Simulation summary

revTPSS run on Sc₂Ti₆N (space group Fm-3m), uniaxial strain ∥ [001]: -3% finished: calculated VBM–CBM gap = 0.00 eV
HISS run on MoCu₈ (space group I4/mmm) finished: calculated VBM–CBM gap = 0.00 eV
HSE run on Ti₅Nb₄Al (space group P4/mmm), cell parameters taken from Ti₅W₄Al finished: calculated VBM–CBM gap = 0.00 eV
r²SCAN run on Cs₂KHS₂O₈ (space group C2/m), cell parameters taken from Cs₂KHSe₂O₈ finished: calculated VBM–CBM gap = 5.91 eV
DD-r²SCANH run on BaBiPO₆ (space group P312) finished: calculated VBM–CBM gap = 3.68 eV
HSE run on kesterite Cu₂ZnSnSe₄ (space group I-4) finished: calculated VBM–CBM gap = 0.80 eV; vs experiment: band gap 1.0 eV
HSE run on hexagonal ZnS finished: calculated VBM–CBM gap = 3.36 eV; vs experiment: band gap 3.91 eV (2H, 2 K, gap at Gamma)
HSE run on Pb₃SnCd₂Te₆ (space group P3m1) finished: calculated VBM–CBM gap = 0.34 eV
GLLB-SC run on RuAsSe (space group P2₁) finished: calculated VBM–CBM gap = 1.38 eV
PBEsol+DMFT run on FeCo7 (space group Fm-3m), -1% biaxial strain in the (001) plane finished: calculated VBM–CBM gap = 0.00 eV
HSE run on HfWTi₂Si₄ (space group Pmm2), pressurized to 12 GPa finished: calculated VBM–CBM gap = 0.00 eV
MN12-SX run on Ga₃AlPSb₃ (space group R3m), under biaxial strain of +1% in the (0001) plane finished: calculated VBM–CBM gap = 0.00 eV
HSE run on AgCd₂AlSe₄ (space group Cm), uniaxial strain ∥ [100]: +3% finished: calculated VBM–CBM gap = 1.13 eV
HSE run on WRh7 (space group Fm-3m) finished: calculated VBM–CBM gap = 0.00 eV
HSE06+D3(BJ) run on C14H8CuN6O2 (space group P-1), at 3 GPa finished: calculated VBM–CBM gap = 2.44 eV
HSE run on LiSb₃O₄Br₂ (space group Amm2), under biaxial strain of -1% in the (100) plane finished: calculated VBM–CBM gap = 2.52 eV
HSE run on TaAg2Cu (space group P4/mmm) finished: calculated VBM–CBM gap = 0.00 eV
HSE run on Hf₅ZrMnMg₅ (space group Imm2) finished: calculated VBM–CBM gap = 0.00 eV
MS-PBEl run on WMn2B4 (space group Immm), +3% biaxial strain in the (010) plane finished: calculated VBM–CBM gap = 0.00 eV
LDA run on Ti₄AlC₂Te (space group P-6m2) finished: calculated VBM–CBM gap = 0.00 eV
r²SCAN+D3(BJ) run on BaPdCl₆ (space group R-3m) finished: calculated VBM–CBM gap = 0.86 eV
OFR2 run on Y₅Cu₄Al (space group P4/mmm), cell parameters taken from Sc₅Cu₄Al finished: calculated VBM–CBM gap = 0.00 eV
GW (G0W0 from PBE) run on ordered Cs₀.₅Rb₀.₅H (space group P4/mmm) finished: calculated VBM–CBM gap = 4.46 eV
r²SCAN+rVV10 run on O (space group Cmcm) finished: calculated VBM–CBM gap = 1.18 eV